{"formula": "Pb2SnCdSe4", "sg": "Pm", "xc": "rSCAN", "remark": "doubtful: it includes the strain energy of another functional's geometry", "formation energy per atom [eV/atom]": -0.51}
{"formula": "CsNaCdS2", "sg": "I-4m2", "xc": "SCAN+rVV10", "formation energy per atom [eV/atom]": -1.19}
{"formula": "NiAs-type SnCu", "sg": "P63/mmc, #194", "xc": "BEEF-vdW", "formation energy per atom [eV/atom]": 0.01}
{"formula": "InGa3Te3S", "sg": "P3m1, #156", "case": "+2% biaxial strain parallel to (0001)", "xc": "MN15", "calculated band gap E_g [eV]": 2.04}
{"formula": "Ba4SeTe3", "sg": "Pmmm", "xc": "r2SCAN+D4", "calculated band gap E_g [eV]": 1.99}
{"formula": "Sr2PdPtGe6", "sg": "Amm2, #38", "xc": "PET-OMAD-S (machine-learned potential)", "mean atomic volume [Å3/atom]": 20.2}
{"formula": "Pb2NbO4", "sg": "I4/mmm", "xc": "DFT-PBEsol", "formation energy per atom [eV/atom]": -1.73}
{"formula": "InGa2AlO6", "sg": "R-3", "xc": "DFT-r2SCAN", "length of lattice vector a [angstrom]": 5.162, "unit-cell edge length c [angstrom]": 13.64, "ρ [g/cc]": 5.971, "average distance from each atom to its closest neighbor [angstrom]": 1.927, "minimum distance from In to its nearest neighbors [angstrom]": 2.162, "longest In bond length in the first coordination shell [angstrom]": 2.162}
{"formula": "Rb2MoO2S2", "sg": "C2/c, #15", "xc": "DFT-PBEsol", "lowest q = 0 optical phonon frequency ν_opt (minus sign if imaginary) [cm^-1]": 31.93}
{"formula": "ordered W0.5Mo0.5Co", "sg": "Cmmm, #65", "case": "with the lattice vectors of TaMoCo2", "xc": "DFT-PBEsol", "magnetization M [μB/atom]": 0.00}
{"formula": "Li2HgS2", "sg": "I4/mmm, #139", "xc": "PET-OMat-S (machine-learned potential)", "mean atomic volume [Å3/atom]": 20.8}
{"formula": "lithium hexafluorotitanate (Li2TiF6)", "sg": "P-31m, #162", "xc": "DFT-r2SCAN", "mean atomic volume [Å3/atom]": 10.0, "measured": "Li2TiF6 (P42/mnm): volume 10.64 Å³/atom (diffraction)"}